At the PET-OMat-S (machine-learned potential) level, Li3Cu3P2S8 [P1] shows a min. optical phonon freq. at Γ (imag. as negative) of 65.28 1/cm.

At the MACE-MPA-0 (machine-learned potential) level, trigonal NbTaMn [No. 156] shows a min. optical phonon freq. at Γ (imag. as negative) of 132.6 1/cm.

At the HSE06+D3(BJ) level, triclinic C₈H₈Fe₂N₈O₄S₂ [No. 2] (remark: doubtful: a label or description may not fit the structure that was computed) shows a min. optical phonon freq. at Γ (imag. as negative) of 24.68 1/cm.

According to DFT-PBEsol, CoNi2Ga [P4/mmm] (-3% biaxial strain in the (001) plane) has a min. optical phonon freq. at Γ (imag. as negative) of 163.9 1/cm.

According to DFT-PBEsol, tetragonal AuPd₅Sb [No. 123] has a min. optical phonon freq. at Γ (imag. as negative) of 93.04 1/cm.

According to DFT-PBEsol, cubic Ag₃Cu [No. 221] has a min. optical phonon freq. at Γ (imag. as negative) of 115.2 1/cm.

At the DFT-PBEsol level, tetragonal CuPtCo₂ [No. 99] shows a min. optical phonon freq. at Γ (imag. as negative) of 114.9 1/cm.

At the DFT-PBEsol level, Ir8Li3CuGe4 [I4/mmm] shows a min. optical phonon freq. at Γ (imag. as negative) of 77.55 1/cm.

According to DFT-PBEsol, orthorhombic ordered SnS₀.₇₅Te₀.₂₅ [No. 38] has a min. optical phonon freq. at Γ (imag. as negative) of -62.09 1/cm.

According to DFT-PBEsol, trigonal Mn₃PdPt₂ [No. 156] (remark: not the ground state) has a min. optical phonon freq. at Γ (imag. as negative) of 49.80 1/cm.

At the DFT-PBEsol level, orthorhombic ordered Sn₀.₅Si₀.₅O₂ [No. 47] shows a min. optical phonon freq. at Γ (imag. as negative) of -191.8 1/cm, a one-third of the trace of the high-frequency dielectric tensor of 4.084 and a mean long-wavelength refractive index of 2.021.

According to PET-OMat-S (machine-learned potential), triclinic AlPS₂Se₂ [No. 1] has a min. optical phonon freq. at Γ (imag. as negative) of 59.68 1/cm.

According to DFT-PBEsol, Mg5ZnS2Te4 [P3m1] has a min. optical phonon freq. at Γ (imag. as negative) of 23.15 1/cm, a one-third of the trace of the high-frequency dielectric tensor of 5.692 and a mean long-wavelength refractive index of 2.386.

According to SevenNet-0 (machine-learned potential), trigonal MnCo₂La₆ [No. 162] has a min. optical phonon freq. at Γ (imag. as negative) of -40.27 1/cm.

According to DFT-PBEsol, LaScO3 [R-3c] has a min. optical phonon freq. at Γ (imag. as negative) of -65.04 1/cm, a one-third of the trace of the high-frequency dielectric tensor of 5.122, a mean long-wavelength refractive index of 2.263 and an extraordinary minus ordinary refractive index of -0.108. In experiments on LaScO3 (Pnma), the refractive index is 2.11 (film, ellipsometry at 400 nm).

According to PET-OMat-S (machine-learned potential), InGaBi2 [Pmm2] (remark: doubtful: it relaxed to a cell whose proportions differ from the given one's by over 8%) has a min. optical phonon freq. at Γ (imag. as negative) of 28.88 1/cm.

According to SevenNet-0+D3(BJ) (machine-learned potential), hexagonal Kr [No. 194] (-1% uniaxial strain along [1-100]) has a min. optical phonon freq. at Γ (imag. as negative) of 28.30 1/cm.

At the MACE-MPA-0 (machine-learned potential) level, orthorhombic ordered In₀.₂₅Ga₀.₂₅Al₀.₅Sb [No. 16] shows a min. optical phonon freq. at Γ (imag. as negative) of 29.59 1/cm.

According to PET-OMat-S (machine-learned potential), Sc2Ti2MoAl3 [I-4m2] has a min. optical phonon freq. at Γ (imag. as negative) of 107.6 1/cm.

At the AM05 level, tetragonal LiMgRbTe₂ [No. 119] shows a min. optical phonon freq. at Γ (imag. as negative) of 44.38 1/cm.

According to r2SCAN+D3(BJ), Ga2TeSe [P63mc] (remark: doubtful) has a min. optical phonon freq. at Γ (imag. as negative) of 30.59 1/cm.

According to WC, antiperovskite SnBa₃O (+3% uniaxial strain along [001], other dimensions held) has a min. optical phonon freq. at Γ (imag. as negative) of 41.47 1/cm.

At the rVV10 level, monoclinic C₃H₆CrN₂O₆ [No. 11] shows a min. optical phonon freq. at Γ (imag. as negative) of -31.01 1/cm.

According to PET-OMat-S (machine-learned potential), monoclinic Sn₃AgCo₃ [No. 8] has a min. optical phonon freq. at Γ (imag. as negative) of 71.86 1/cm.